Compound; Symmetry; Case; Theory; Remark; Result; expt.
Ba3SiI2; Fddd; (010) surface, 10.4 Å film; hybrid DFT (HSE06); -; E_surf 0.26 J/m²; -
BaSrMg₂Bi₄; I4mm, no. 107; (100) face, film thickness 4.6 Å; hybrid DFT (HSE06); -; E_vac − E_CBM 3.51 eV; -
InAuZrTe3; P-1; Zn substituting for In, 1 in 6; DFT (PBEsol); -; calculated gap between the highest occupied and lowest unoccupied levels 0.000 eV; -
Fe3GaAl; R-3m; (10-11) surface, 4.2 Å film; PET-OMat-S (machine-learned potential); -; E_surf 1.71 J/m²; -
CaCo₂Sb₂; I4/mmm, no. 139; (101) face, film thickness 11.8 Å; optPBE-vdW; doubtful; work function 4.74 eV; -
Rb2SrCaAs2; P-4m2; -; hybrid DFT (HSE06); -; "calculated largest eigenvalue gap in the neighborhood of the Fermi level 1.724 eV; calculated gap between the highest occupied and lowest unoccupied levels 1.724 eV"; -
AgAl₇; R3̄m, no. 166; point defect Alᵢ⁰, 32-atom supercell; DFT (r2SCAN); -; DOS near EF (about ±0.4 eV) 0.319 states/eV per atom; -
K₃RbLi₄Te₄; I4mm, no. 107; -; optB88-vdW; doubtful: it includes the strain energy of another functional's geometry; formation enthalpy -1.16 eV per atom; -
VCo₄Ga₃; I4/mmm, no. 139; -; DFT (r2SCAN); -; average volume per atom 11.7 Å^3/atom; -
NbWS3Se; P3m1; -; r2SCAN+rVV10; -; formation enthalpy -1.04 eV per atom; -
Mg₂TaN₃; Cmc2₁, no. 36; (100) face, film thickness 5.1 Å; DFT (r2SCAN); -; E_vac − E_CBM 1.96 eV; -
Mn₂BiTe; P6̄m2, no. 187; -; DFT (r2SCAN); doubtful: it relaxed to a cell whose proportions differ from the given one's by over 8%; "DOS near EF (about ±0.4 eV) 0.416 states/eV per atom; spin polarisation in the vicinity of the Fermi level 21.76 %; max. atomic spin moment ms 4.446 μB"; -
B2 CaHg; -; -; DFT (r2SCAN); -; DOS near EF (about ±0.4 eV) 0.558 states/eV per atom; -
LiNi₂P₂; I4/mmm, no. 139; point defect Mg_{Li}, substitution level 1/5; WC; doubtful: it includes the strain energy of another functional's geometry; energy of substitution 0.08 eV; -
Hf2Pd; Fd-3m; neutral Pd vacancy, 24-atom cell, Pd-rich; optB86b-vdW; doubtful: it includes the strain energy of another functional's geometry; energy of formation 2.90 eV; -
Cu6Zn; R-3; Li substituting for Zn, 1 in 4; SevenNet-l3i5 (machine-learned potential); -; energy of substitution 0.14 eV; -
Cu2CdGeS3Se; Cm; (010) surface, 11.7 Å film; HSE03; -; E_vac − E_CBM 4.34 eV; -
CrNi₂; I4/mmm, no. 139; (001) face, film thickness 16.0 Å; MEAM (force field); -; E_surf 1.76 J/m²; -
NbRhNi₄; F4̄3m, no. 216; point defect Rh_{Nb}⁰, 24-atom supercell; DFT (r2SCAN); -; "DOS near EF (about ±0.4 eV) 0.953 states/eV per atom; spin polarisation in the vicinity of the Fermi level -39.83 %; max. atomic spin moment ms 0.845 μB"; -
Mg₂Ag₃In; Cmmm, no. 65; point defect Vac_{Ag}⁰ (next to 6 Ag, 3 In and 5 Mg), 36-atom simulation cell, with respect to the elemental phases; hybrid DFT (HSE06); doubtful: it includes the strain energy of another functional's geometry; energy of formation 0.46 eV; -
RbC₃O₃; C2/m, no. 12; point defect Vac_{Rb}⁰, 28-atom supercell; DSH; doubtful; calculated largest eigenvalue gap in the neighborhood of the Fermi level 1.928 eV; -
VWSi₄; P4/mmm, no. 123; -; DFT (PBEsol); -; DOS near EF (about ±0.4 eV) 0.309 states/eV per atom; -
L12 MnPt3; Pm-3m; (311) surface, 4.7 Å film; DFT (r2SCAN); -; work function 5.34 eV; -
delafossite CuGaO₂; -; point defect Be_{Cu}, 14.3% Be substitution; hybrid DFT (HSE06); -; "calculated largest eigenvalue gap in the neighborhood of the Fermi level 1.881 eV; calculated gap between the highest occupied and lowest unoccupied levels 0.000 eV"; undoped CuGaO2 (R-3m): band gap 2.55 eV (powder, optical absorption)